crystal; space group; case; theory; result; experimental value
columbite nickel niobate; -; -; PBE; spin moment of Ni 1.54 μB; -
beta-Ga2O3; C2/m; on the r2SCAN structure; LAK; calculated band gap 3.3 eV; band gap 4.9 eV (monoclinic)
hcp Tc; P63/mmc; -; revPBE; "lattice constant a 2.761 Å; lattice constant c 4.416 Å"; a = 2.74, c = 4.39 Å (hcp, 293 K)
ZrGeO4; I41/a; -; PBE+D3; "isotropic shear modulus 87.8 GPa; isotropic Young's modulus 231 GPa; isotropic Poisson's ratio 0.318; elastic constant C11 393 GPa; elastic constant C12 166 GPa; elastic constant C13 128 GPa"; -
rock-salt TmTe; Fm-3m; 4f electrons in the valence; PBEsol+U; "isotropic shear modulus 28.5 GPa; isotropic Young's modulus 69.5 GPa; isotropic Poisson's ratio 0.220; elastic constant C11 107 GPa; elastic constant C12 8.7 GPa; elastic constant C13 8.7 GPa"; C11 102 GPa, C12 6 GPa
LiIO₃ (lithium iodate); No. 173; -; PBEsol; "lattice constant a 5.414 Å; lattice constant c 5.086 Å"; a = 5.481, c = 5.171 Å (α, single crystal)
zircon-type lutetium orthovanadate; No. 141; -; HSEsol; calculated least direct gap 4.58 eV; band gap 3.79 eV (normal-incidence reflectance maximum)
cubic Laves phase lanthanum dialuminide; No. 227; -; HSEsol; "elastic constant C33 157 GPa; elastic constant C44 44.3 GPa; elastic constant C66 44.3 GPa"; -